[r²SCAN] HoCo4Ni (No. 187) (remark: 4f moments left out): maximum local moment m_max = 1.85 Bohr magnetons, magnetic polarization J = 0.97 T, absolute spin polarisation at the Fermi level = 58 %, magnetic energy difference ΔE = E_other − EFM (lowest-energy other order) = 71 meV per magnetic atom
[r²SCAN] Ce2ZnBi4 (No. 115) (remark: the magnetic order is undecided): maximum local moment m_max = 1.02 Bohr magnetons, magnetic polarization J = 0.00 T, absolute spin polarisation at the Fermi level = 0.00 %, magnetic energy difference ΔE = E_other − EFM (lowest-energy other order) = -3 meV per magnetic atom
[r²SCAN] Sc6SbO12 (No. 148): maximum local moment m_max = 0.13 Bohr magnetons, magnetic polarization J = 0.05 T, absolute spin polarisation at the Fermi level = 95 %, magnetic energy difference ΔE = E_other − EFM (lowest-energy other order) = 5 meV per magnetic atom
[r²SCAN] C14 TiZn2: maximum local moment m_max = 1.10 Bohr magnetons, magnetic polarization J = 0.36 T, absolute spin polarisation at the Fermi level = 4 %, magnetic energy difference ΔE = E_other − EFM (lowest-energy other order) = 51 meV per magnetic atom
[r²SCAN] Ca6Mg2N (No. 225) (remark: the magnetic order is undecided): maximum local moment m_max = 0.02 Bohr magnetons, magnetic polarization J = 0.04 T, absolute spin polarisation at the Fermi level = 17 %
[r2SCAN+rVV10] Zr3Cd2O (No. 213) (remark: the magnetic order is undecided): maximum local moment m_max = 0.09 Bohr magnetons, magnetic polarization J = 0.07 T, absolute spin polarisation at the Fermi level = 4 %, magnetic energy difference ΔE = E_other − EFM (lowest-energy other order) = 3 meV per magnetic atom
[r2SCAN+rVV10] La4SiO2 (No. 63) (remark: the magnetic order is undecided): maximum local moment m_max = 0.08 Bohr magnetons, magnetic polarization J = 0.06 T, absolute spin polarisation at the Fermi level = 13 %
[r2SCANh] Sr3Cu2O4Cl2 (No. 139): maximum local moment m_max = 0.61 Bohr magnetons, magnetic polarization J = 0.00 T
[r2SCAN+U] Pb2CoWO6 (No. 12): maximum local moment m_max = 2.64 Bohr magnetons, magnetic polarization J = 0.00 T, magnetic energy difference ΔE = E_other − EFM (lowest-energy other order) = -7 meV per magnetic atom
[r²SCAN] L12 Fe3Ge: maximum local moment m_max = 2.73 Bohr magnetons, magnetic polarization J = 1.85 T, absolute spin polarisation at the Fermi level = 19 %, magnetic energy difference ΔE = E_other − EFM (lowest-energy other order) = 157 meV per magnetic atom; vs experiment: ordered moment = 2.2 μB (for Fe, magnetization and Mossbauer spectroscopy), saturation moment per atom = 1.65 μB (cubic L1_2 (ε1), 0 K)
[r²SCAN] MnPt2Au (No. 123) (remark: the magnetic order is undecided): maximum local moment m_max = 4.18 Bohr magnetons, magnetic polarization J = 0.84 T, absolute spin polarisation at the Fermi level = 3 %, magnetic energy difference ΔE = E_other − EFM (lowest-energy other order) = 3 meV per magnetic atom
[r²SCAN] Ruddlesden-Popper Sr2FeO4 (remark: the magnetic order is undecided): maximum local moment m_max = 3.08 Bohr magnetons, magnetic polarization J = 0.48 T, absolute spin polarisation at the Fermi level = 33 %, magnetic energy difference ΔE = E_other − EFM (lowest-energy other order) = 1 meV per magnetic atom; vs experiment: ordered moment = 2.65 μB (for Fe, 1.8 K, neutron powder diffraction)
[r²SCAN] MgMnFe (No. 38): maximum local moment m_max = 3.46 Bohr magnetons, magnetic polarization J = 0.00 T, absolute spin polarisation at the Fermi level = 0.00 %, magnetic energy difference ΔE = E_other − EFM (lowest-energy other order) = -101 meV per magnetic atom
[r²SCAN] EuSnI4 (No. 10) (remark: the magnetic order is undecided): maximum local moment m_max = 6.93 Bohr magnetons, magnetic polarization J = 0.30 T, magnetic energy difference ΔE = E_other − EFM (lowest-energy other order) = 0.0 meV per magnetic atom
[r2SCAN+U] NiTeO4 (P21/c): maximum local moment m_max = 1.71 Bohr magnetons, magnetic polarization J = 0.00 T, magnetic energy difference ΔE = E_other − EFM (lowest-energy other order) = -16 meV per magnetic atom
[r²SCAN] Ni7As (No. 225): maximum local moment m_max = 0.82 Bohr magnetons, magnetic polarization J = 0.52 T, absolute spin polarisation at the Fermi level = 49 %, magnetic energy difference ΔE = E_other − EFM (lowest-energy other order) = 28 meV per magnetic atom
[r²SCAN] cubic PbMn7O12: maximum local moment m_max = 3.36 Bohr magnetons, magnetic polarization J = 1.54 T, absolute spin polarisation at the Fermi level = 100 %; vs experiment: PbMn7O12 (R-3): ordered moment = 3.64 μB (for Mn, the largest of three sites' main Fourier components, at 1.5 K, by neutron diffraction, on a powder)
[r²SCAN] FeRu8 (No. 139): maximum local moment m_max = 3.01 Bohr magnetons, magnetic polarization J = 0.29 T, absolute spin polarisation at the Fermi level = 14 %, magnetic energy difference ΔE = E_other − EFM (lowest-energy other order) = 19 meV per magnetic atom
[r²SCAN] Sr2F5 (No. 72) (remark: the magnetic order is undecided): maximum local moment m_max = 0.35 Bohr magnetons, magnetic polarization J = 0.12 T, absolute spin polarisation at the Fermi level = 100 %, magnetic energy difference ΔE = E_other − EFM (lowest-energy other order) = 0.0 meV per magnetic atom
[r²SCAN] LuCu2O4 (No. 88): maximum local moment m_max = 0.57 Bohr magnetons, magnetic polarization J = 0.00 T
[r²SCAN] Nb6Co16Si7 G phase: maximum local moment m_max = 1.23 Bohr magnetons, magnetic polarization J = 0.00 T, absolute spin polarisation at the Fermi level = 0.00 %, magnetic energy difference ΔE = E_other − EFM (lowest-energy other order) = -19 meV per magnetic atom
[r²SCAN] NbV5 (No. 164): maximum local moment m_max = 1.30 Bohr magnetons, magnetic polarization J = 0.00 T, absolute spin polarisation at the Fermi level = 0.00 %, magnetic energy difference ΔE = E_other − EFM (lowest-energy other order) = -63 meV per magnetic atom
[r²SCAN] DyFe2Al (P-3m1) (remark: 4f moments left out): maximum local moment m_max = 2.68 Bohr magnetons, magnetic polarization J = 0.75 T, absolute spin polarisation at the Fermi level = 19 %, magnetic energy difference ΔE = E_other − EFM (lowest-energy other order) = 13 meV per magnetic atom
[HSEsol] Ag5In2Cl12 (No. 12): maximum local moment m_max = 0.16 Bohr magnetons, magnetic polarization J = 0.01 T
[HSEsol] Ba3Mo2O7 (I4/mmm): maximum local moment m_max = 0.90 Bohr magnetons, magnetic polarization J = 0.00 T
[r²SCAN] GdPb (No. 123): maximum local moment m_max = 7.48 Bohr magnetons, magnetic polarization J = 0.00 T, absolute spin polarisation at the Fermi level = 0.00 %, magnetic energy difference ΔE = E_other − EFM (lowest-energy other order) = -17 meV per magnetic atom
[r²SCAN] Mn4Fe3Al (No. 69): maximum local moment m_max = 3.49 Bohr magnetons, magnetic polarization J = 0.53 T, absolute spin polarisation at the Fermi level = 9 %
[r²SCAN] La3Si4 (Immm) (remark: the magnetic order is undecided): maximum local moment m_max = 0.10 Bohr magnetons, magnetic polarization J = 0.04 T, absolute spin polarisation at the Fermi level = 23 %
[r²SCAN] olivine-type NaGdGeO4 (remark: the magnetic order is undecided): maximum local moment m_max = 6.85 Bohr magnetons, magnetic polarization J = 0.00 T, magnetic energy difference ΔE = E_other − EFM (lowest-energy other order) = 0.0 meV per magnetic atom; vs experiment: saturation moment per atom = 1.01 μB (polycrystal, in a saturating field, 0.4 K, saturation magnetisation in fields up to 7 T)
[r²SCAN] AgCoF6 (No. 2): maximum local moment m_max = 2.87 Bohr magnetons, magnetic polarization J = 0.00 T, magnetic energy difference ΔE = E_other − EFM (lowest-energy other order) = -7 meV per magnetic atom
[r²SCAN] Hf4CoN2 (No. 63) (remark: the magnetic order is undecided): maximum local moment m_max = 0.78 Bohr magnetons, magnetic polarization J = 0.00 T, absolute spin polarisation at the Fermi level = 0.00 %, magnetic energy difference ΔE = E_other − EFM (lowest-energy other order) = -1 meV per magnetic atom
[r²SCAN] CaU2O6 (Immm): maximum local moment m_max = 0.87 Bohr magnetons, magnetic polarization J = 0.00 T, magnetic energy difference ΔE = E_other − EFM (lowest-energy other order) = -3 meV per magnetic atom